Calculated properties

Within r2SCAN, YAlO3 (yttrium aluminum oxide) (R32) (at 4 gigapascals) is found to have a volume of 11.1 Å³/atom. In experiments on YAlO3 (P63/mmc) at ambient pressure, the volume is 12.34 Å³/atom (diffraction).
Sc3InAlN5 (scandium indium aluminum nitride) (R3m) (under biaxial strain of +2.4% in the (0001) plane) was studied in LDA, where its strain normal to the (0001) plane equals -1.210 %.
A sheet of Sn2VSe6 was studied in PBEsol, where its density of states within about 0.2 eV of the Fermi level equals 0.501 states/eV per atom, its spin polarisation near the Fermi level equals 51.91 % and its largest spin moment on one atom equals 1.011 μB.
Within SevenNet-l3i5 (machine-learned potential), Zn3PbSn2P6 (zinc lead tin phosphide) (P-4m2) (under biaxial strain of -3.6% in the (100) plane) is found to have a volume of 22.8 Å³/atom.
Within LDA, ScAlO3 (scandium aluminum oxide) (R3c) (at 7.5 gigapascals) is found to have a calculated smallest direct gap of 4.875 eV.
Within PBE, Cs2RhCl3I3 (R3m) (remark: doubtful) is found to have a volume of 39.1 Å³/atom.
AlGa3N4 (Imm2) was studied in PBE+D3(BJ), where its mean electron mass equals 0.18 m_e.
Ge3SiO8 (P2) was studied in PBE, where its shortest distance from O to its first shell of neighbours equals 1.803 Å and its longest distance from O to its first shell of neighbours equals 1.986 Å.
Cd2Zn3Se4Te (Imm2) (under biaxial strain of -3% in the (001) plane) was studied in PBE, where its lattice constant a equals 4.102 Å, its lattice constant b equals 4.121 Å, its lattice constant c equals 31.27 Å, its density equals 5.430 g/cm³, its mean distance to the nearest neighbour equals 2.554 Å and its shortest distance from Cd to its first shell of neighbours equals 2.655 Å.
Within HSE06@PBE, NaInF4 (sodium indium fluoride) (R-3m) is found to have a calculated band gap of 6.64 eV.
O-form P2O5 was studied in r2SCAN, where its volume equals 12.5 Å³/atom. As measured, it has a volume of 12.45 Å³/atom (diffraction).
Th2SbN2 (I4/mmm) (-2% biaxial strain in the (001) plane) was studied in r2SCAN, where its volume equals 22.3 Å³/atom. In the lab, unstrained Th2SbN2 (I4/mmm) shows a volume of 22.25 Å³/atom (diffraction).